First-principles data

[HSE06] high-temperature hexagonal Al2BaO4: calculated energy gap = 5.6 eV; vs lab value: Al2BaO4 (P63): optical gap = 6.5 eV (roughly, at 10 K, by ultraviolet excitation spectroscopy, on a powder)
[HSE06] Bi2Te3 (P-3c1): calculated smallest direct band-gap energy Eg,dir = 1.19 eV; vs lab value: Bi2Te3 (R-3m): smallest direct gap = 0.18 eV